PBEsol gives In2S3 (P21/m, No. 11) an energy of formation of -0.57 eV/atom. In experiments on In2S3 (I41/amd), the formation enthalpy is -355.6 kJ/mol, or -0.7371 eV/atom (298 K).

OFR2 gives LaRhAgGa2 (P4/nmm, No. 129) (remark: doubtful: it includes the strain energy of another functional's geometry) an energy of formation of -0.62 eV/atom.

BEEF-vdW gives AlIn2B3P3Sb3 (P31m, No. 157) an energy of formation of 0.08 eV/atom.

PET-OMat-S (machine-learned potential) predicts that CuAg3Zn2Ge2Se8 (C2, No. 5) has an energy of formation of -0.32 eV/atom.

LDA predicts that Ag4Zn4Al3GaTe12 (P1) (remark: doubtful: it includes the strain energy of another functional's geometry) has an energy of formation of -0.19 eV/atom.

r2SCAN+rVV10 predicts that Fe9AlGa2 (P-3m1, No. 164) has an energy of formation of -0.15 eV/atom.

r2SCAN+rVV10 gives Cu2AsSe2S (Cmc21) (remark: doubtful: it includes the strain energy of another functional's geometry) an energy of formation of -0.19 eV/atom.

LDA predicts that Sc3CoAu2 (P4/mmm, No. 123) (remark: doubtful: it includes the strain energy of another functional's geometry) has an energy of formation of -0.69 eV/atom.

HSE06 gives FeNi6 (R-3, No. 148) (remark: doubtful: it includes the strain energy of another functional's geometry) an energy of formation of -0.13 eV/atom.

PBEsol gives Ga2GeO5 (Cmcm, No. 63) an energy of formation of -1.82 eV/atom.

SCAN+rVV10 gives RuTlF6 (R-3m, No. 166) (remark: doubtful: it includes the strain energy of another functional's geometry) an energy of formation of -2.05 eV/atom.

N12 gives CdHg3S2TeSe (Imm2, No. 44) an energy of formation of -0.19 eV/atom.

vdW-DF-cx gives Ba4Zn2BiSb3 (Cm) (remark: doubtful: it includes the strain energy of another functional's geometry) an energy of formation of -0.87 eV/atom.

mBEEF predicts that Ta2Ti2Cu3 (P3m1) has an energy of formation of -0.03 eV/atom.

PET-OMat-S (machine-learned potential) predicts that RuFeCoGa (F-43m, No. 216) has an energy of formation of -0.14 eV/atom.

r2SCAN predicts that Fr2KAlCl6 (Fm-3m, No. 225) has an energy of formation of -2.11 eV/atom.

LDA predicts that MnFe5Ni (R3m) (remark: doubtful: it includes the strain energy of another functional's geometry) has an energy of formation of 0.23 eV/atom.

r2SCAN gives RbCuMnTeS (C2221, No. 20) (remark: not the ground state) an energy of formation of -0.86 eV/atom.

r2SCAN gives Hf3TiIr2Al16 (I4mm, No. 107) an energy of formation of -0.54 eV/atom.

HSE06 gives CuInS2 (Pna21) an energy of formation of -0.64 eV/atom. Measurements on CuInS2 (I-42d) find a formation enthalpy of -222 kJ/mol (give or take 0.034, from 902 to 1,110 K, by Knudsen-cell mass spectrometry).

SevenNet-l3i5+D3(BJ) (machine-learned potential) gives AlMgZnSbO6 (R3, No. 146) an energy of formation of -2.16 eV/atom.

r2SCAN+SOC gives Pd3Se2 (Cmcm, No. 63) (remark: doubtful: it includes the strain energy of another functional's geometry) an energy of formation of -0.25 eV/atom.

PBEsol gives La3Rh2CuIn3 (P-62m, No. 189) an energy of formation of -0.63 eV/atom.

r2SCAN predicts that SrMg2F6 (P-31m, No. 162) (remark: doubtful: it includes the strain energy of another functional's geometry) has an energy of formation of -3.98 eV/atom.

PBEsol gives YScO3 (R-3, No. 148) an energy of formation of -3.59 eV/atom.

rVV10 gives InSnSe3 (P-31m, No. 162) an energy of formation of -0.34 eV/atom.

MACE-MPA-0+D3(BJ) (machine-learned potential) predicts that Y3TaO7 (C2221, No. 20) has an energy of formation of -3.63 eV/atom.

r2SCAN+rVV10 gives CaMgLa4Se3S3 (P2/m, No. 10) (remark: doubtful: it includes the strain energy of another functional's geometry) an energy of formation of -2.19 eV/atom.

PET-MAD-S 1.6 (machine-learned potential) predicts that BaCaPb4 (Pnma) has an energy of formation of -0.51 eV/atom.

r2SCAN gives NiCoRuSi2 (Pmma, No. 51) an energy of formation of -0.37 eV/atom.

r2SCAN predicts that LaIrGe2 (Cmcm, No. 63) has an energy of formation of -0.89 eV/atom.

PET-OMat-S (machine-learned potential) gives Ga5AlPNAs4 (Cm, No. 8) an energy of formation of -0.28 eV/atom.